Simulation summary

Compound  Space group  System  Functional  Remark  Result  experimental value
RhAuGa3  C2/m  (110) surface, 4.4 Å film  DFT (PBEsol)  -  E_vac − E_F 4.63 eV  -
W₃MoS₅Te₃  P3m1, trigonal  neutral Te vacancy defect (Vac_Te) (site 1 of 3), 36 atoms per supercell, pure elements as reference  SevenNet-l3i5 (machine-learned potential)  doubtful: it includes the strain energy of another functional's geometry  defect formation enthalpy ΔH_f 1.37 eV  -
Cd₄HgSeTe₄  Imm2, orthorhombic  -  hybrid DFT (HSE06)  -  theoretical energy gap 1.02 eV  -
V₂FeGa(110) slab  Ama2, orthorhombic  3.7 Å thick film  hybrid DFT (HSE06)  -  theoretical energy gap 0.00 eV  -
ThNI  P4/nmm  sheet, 2 layers  TASK  -  electron affinity χ 2.50 eV  -
NiPtAl2O8  Pmmm  -  MACE-MPA-0 (machine-learned potential)  -  cell volume per atom 10.1 Å^3/atom  -
Nb13Pd3  Amm2  -  DFT (r2SCAN)  -  average DOS within approximately ±0.4 eV of the Fermi level 0.860 states/eV per atom  -
Ir₂Ni₂Cu₂AlGa₅  I4mm, tetragonal  -  SevenNet-0 (machine-learned potential)  doubtful: it relaxed to a cell whose proportions differ from the given one's by over 8%  cell volume per atom 13.6 Å^3/atom  -
MgYAu₂  P6₃/mmc, hexagonal  -  SOGGA  -  average DOS within approximately ±0.2 eV of the Fermi level 0.625 states/eV per atom  -
Hf₂Zr₂N₃  P1̄, triclinic  neutral N vacancy defect (Vac_N) (next to 2 Hf and 4 Zr), calculated in a cell of 28 atoms  DFT (r2SCAN)  -  average outward breathing displacement of the defect's nearest neighbours 0.029 Å; max. displacement of host atoms 0.047 Å  -
B11 TiAg  -  Ag-site Sn (Sn_Ag), 1 in every 16 substituted  DFT (r2SCAN)  -  average DOS within approximately ±0.4 eV of the Fermi level 0.553 states/eV per atom  -
Ra₂Sn  Fm3̄m, cubic  -  DFT (PBEsol)  -  average band velocity magnitude at E_F 1.941 10⁵ m/s; Hill-averaged shear modulus G_H 9.62 GPa; Young's modulus (Voigt–Reuss–Hill average) 24.51 GPa; C11 37.67 GPa; C12 8.36 GPa; C44 7.21 GPa  -
SrIn₂O₄  Fd3̄m, cubic  -  SOGGA11  -  cell volume per atom 15.9 Å^3/atom  SrIn2O4 (Pnma): volume 13.10 Å³/atom (diffraction)
GdZnAsO  P4/nmm  (100) surface, 5.9 Å film  PBEsol+SOC  -  net spin moment 1.74 Bohr magnetons per atom  -
MgAuAg3  Cmcm  -  MS-PBEl  -  average DOS within approximately ±0.2 eV of the Fermi level 0.291 states/eV per atom  -
Au3Sb2  R-3m  As substituting for Sb, 1 in 14  hybrid DFT (HSE06)  -  ΔE_sub 0.43 eV  -
Fe3Ge  Pm-3m  Ir substituting for Ge, 1 in 8  DFT (PBEsol)  -  average DOS within approximately ±0.4 eV of the Fermi level 0.930 states/eV per atom; spin polarization near E_F -27.93 %; total spin moment per cell 51.16 μ_B; maximum local spin moment 2.228 μ_B  -
Mo₂SSe₂Te  C2/m, monoclinic  two-dimensional (2D) nanosheet, 2L  HSE06+D3  -  theoretical energy gap 1.64 eV  -
GaAlS₂Se  Cm, monoclinic  -  HISS  -  conduction-band effective mass 0.26 m_0  -
Sr₂Au₂Sb  C2/m, monoclinic  neutral Sb vacancy defect (Vac_Sb), 30 atoms per supercell, pure elements as reference  hybrid DFT (HSE06)  doubtful: it includes the strain energy of another functional's geometry  defect formation enthalpy ΔH_f 2.06 eV  -
Sr₃Cu₂Zn₂Sb₄  P3̄m1, trigonal  Zn-site Hg (Hg_Zn), 1 in every 6 substituted  PBE0-1/3  doubtful  theoretical widest band gap in the vicinity of the Fermi level 1.096 eV; theoretical E_gap (HOMO-LUMO) 1.096 eV  -
Sc₂C₃N₆  R3̄c, rhombohedral  Sc-site Pb (Pb_Sc), 1 in every 8 substituted  DFT (r2SCAN)  -  unit cell dimension a 6.040 Å; lattice parameter c 29.11 Å; average distance from the dopant site to its 6 nearest neighbors 2.435 Å; change in average atomic volume 3.277 %  -
ZnO  P3m1  Al substituting for Zn (site 4 of 5), 1 in 15  DFT (PBEsol)  -  ΔE_sub -2.81 eV  -
YMnGeO5  P-1  neutral Y vacancy, 32-atom cell  DD-RSH-CAM  -  theoretical E_gap (HOMO-LUMO) 2.292 eV; total spin moment per cell 1 μ_B; maximum local spin moment 3.512 μ_B  -
InAl₃B₂P₆  P1, triclinic  neutral P vacancy defect (Vac_P) (site 1 of 6), calculated in a cell of 24 atoms  hybrid DFT (HSE06)  -  theoretical E_gap (HOMO-LUMO) 0.000 eV  -
TaAu₅(100) slab  C2/m, monoclinic  11.9 Å thick film  r²SCAN+SOC  doubtful: it includes the strain energy of another functional's geometry  E_surf 1.04 J/m2  -
ordered AlP₀.₆₂₅Sb₀.₃₇₅  Amm2, orthorhombic  P-site Si (Si_P) (site 1 of 4), 1 in every 20 substituted  DFT (PBEsol)  -  theoretical widest band gap in the vicinity of the Fermi level 0.564 eV; theoretical E_gap (HOMO-LUMO) 0.000 eV  -
NpCl₄(110) slab  I4₁/amd, tetragonal  17.4 Å thick film  DFT (PBEsol)  -  net spin moment 0.60 Bohr magnetons per atom  -
IrCu  -  (110) film, about 8 Å thick ({110} on the underlying tetragonal axes), with Ni for the outermost Cu  DFT (PBEsol)  -  average DOS within approximately ±0.2 eV of the Fermi level 1.619 states/eV per atom; spin polarization near E_F -3.57 %; maximum local spin moment 0.176 μ_B  -
BeCdZn₂S₄  Cm, monoclinic  S-site N (N_S) (site 2 of 8), N doping level: 3.12%  DFT (r2SCAN)  -  unit cell dimension a 25.16 Å; lattice constant b 3.757 Å; lattice parameter c 6.546 Å; average distance from the dopant site to its 4 nearest neighbors 1.956 Å; change in average atomic volume -1.865 %  -
Ba2Zn2PAsO  Cm  (010) surface, 4.0 Å film  DFT (r2SCAN)  -  theoretical direct band gap 1.027 eV  -
Ca₃NiMnO₆  R3̄c, rhombohedral  -  r²SCAN0  not the ground state  net spin moment 0.45 Bohr magnetons per atom  -